First-principles data

PBE run on orthorhombic tridymite (SiO2) (#20), [001]–[010] shear strain: +2.25% finished: elastic strain energy = 0.856 meV atom⁻¹, tangential stress = 0.770 GPa
PBE run on zincblende MgTe (remark: doubtful: it includes the strain energy of another functional's geometry) finished: E − E_WZ = 0.94 meV atom⁻¹
RPBE run on rock-salt YBi (#225) finished: compression modulus = 51 GPa
PET-OMAD-S (machine-learned potential) run on MgCd2S2Se (#156) finished: formation enthalpy = -0.84 eV/atom
SevenNet-l3i5 (machine-learned potential) run on rock-salt YSe (#225), at 0.5 GPa finished: volume per atom = 24.0 Å³/atom [measured: YSe (Fm-3m) at ambient pressure: volume = 23.19 Å³/atom (diffraction)]
r2SCAN+rVV10 run on graphite (C) (#194), biaxial ε_∥ = -1%, (0001) plane (remark: without LO-TO splitting) finished: highest-frequency Γ mode without LO–TO splitting = 1663 1/cm [measured: unstrained C (hexagonal graphite, P63/mmc): highest zone-centre phonon = 1588 cm⁻¹ (298 K, E1u mode, infrared-active, infrared reflectance)]
r2SCAN+D3(BJ)-ATM run on GaAl3As4 (#38), ε_[100] = +3%, uniaxial (remark: without LO-TO splitting) finished: highest-frequency Γ mode without LO–TO splitting = 382 1/cm
PBEsol run on CdSnSiGeO7 (#1) finished: volume per atom = 12.5 Å³/atom
GFN1-xTB (tight binding) run on Pb5CdTe6 (#12), +4.5% [010] uniaxial strain, lateral dimensions fixed finished: elastic strain energy = 19.44 meV atom⁻¹, σ_uniaxial (tensile > 0) = 4.071 GPa
r²SCAN run on HfTi3Si4 (#47) finished: volume per atom = 15.1 Å³/atom
r²SCAN run on Ni3Ag3Sn2 (Amm2) (remark: doubtful: it includes the strain energy of another functional's geometry) finished: formation enthalpy = 0.12 eV/atom
PET-OMAD-S (machine-learned potential) run on TaNbWC3 (#156) finished: lowest zone-centre optic mode frequency (negative when imaginary) = 65.36 1/cm
LDA run on MgCuO2 (P4mm), at 8 GPa (remark: doubtful) finished: average DOS within approximately ±0.4 eV of the Fermi level = 0.241 states/eV per atom
MACE-MPA-0+D3(BJ) (machine-learned potential) run on InSbSe3 (#160), biaxial ε_∥ = -0.75%, (0001) plane finished: volume per atom = 25.3 Å³/atom
vdW-DF-cx run on Sr3CrN3 (P63/m), at 2.5 GPa finished: average DOS within approximately ±0.4 eV of the Fermi level = 0.285 states/eV per atom
PBE+U run on BaMnGa4O8 (#44) finished: volume per atom = 13.8 Å³/atom
r²SCAN run on InSbNi2O6 (#146), biaxial ε_∥ = -2%, (0001) plane finished: calculated bandgap energy = 1.13 eV
LDA run on CsCl-type CsBr (Pm-3m), +2.4% biaxial strain in the (110) plane finished: calculated smallest direct gap = 4.404 eV [measured: unstrained CsBr (Pm-3m): band gap = 7.3 eV]
vdW-DF run on BN (P-6m2), +4.5% biaxial strain in the (0001) plane finished: volume per atom = 10.5 Å³/atom [measured: unstrained BN (F-43m): volume = 5.91 Å³/atom (diffraction)]
HSE06@PBE run on LuSeF (R-3m) finished: calculated smallest direct gap = 3.635 eV
PBEsol run on CuBr, sheet finished: calculated smallest direct gap = 1.646 eV
PBEsol run on Cs2CuF6 (#225), ε_biax = -4.5% in the (001) plane, all other strains zero finished: mean nearest-neighbour (NN) spacing = 2.095 angstrom
PBE run on InGa3Al2P2As4 (P1), P1 order with 43% unlike pairs (remark: doubtful: it includes the strain energy of another functional's geometry) finished: formation enthalpy = -0.39 eV/atom
PBEsol run on NbSeI2, sheet (remark: doubtful) finished: m_e* = 0.33 m_0
r2SCAN+rVV10 run on Al2YLuO6 (P3m1) (remark: doubtful: it includes the strain energy of another functional's geometry) finished: formation enthalpy = -3.43 eV/atom
r²SCAN run on BiTeI, nanosheet, under an in-plane biaxial strain of +1% finished: elastic strain energy = 1.081 meV atom⁻¹, average in-plane stress σ_2D (+ tensile, − compressive) = 0.373 N/m
PBE+D3(BJ) run on P4O3S3 (C2) finished: lowest zone-centre optic mode frequency (negative when imaginary) = 42.18 1/cm
PBEsol run on CdAuP3 (#12), biaxial ε_∥ = -1%, (010) plane finished: density of states at the Fermi level = 0.220 states/eV per atom, elastic strain energy = 1.439 meV atom⁻¹, ⟨σ_∥⟩ (tension positive) = -1.101 GPa
PET-OMAD-S (machine-learned potential) run on CaGa2As2 (#166), ε_[11-20] = -1%, uniaxial finished: elastic strain energy = 0.728 meV atom⁻¹, σ_uniaxial (tensile > 0) = -1.014 GPa
HSE06 run on YScIn2N4 (#25), +1.6% [100] uniaxial strain, lateral dimensions fixed finished: calculated bandgap energy = 2.21 eV
PBEsol run on ScVCu2 (#123) finished: cell parameter a = 3.095 angstrom, lattice constant c = 6.085 angstrom, mass density = 6.350 g/cm³, mean nearest-neighbour (NN) spacing = 2.611 angstrom
PBEsol run on L12 NiAu3 (#221), ε_[110] = +3%, uniaxial finished: elastic strain energy = 2.785 meV atom⁻¹, σ_uniaxial (tensile > 0) = 1.709 GPa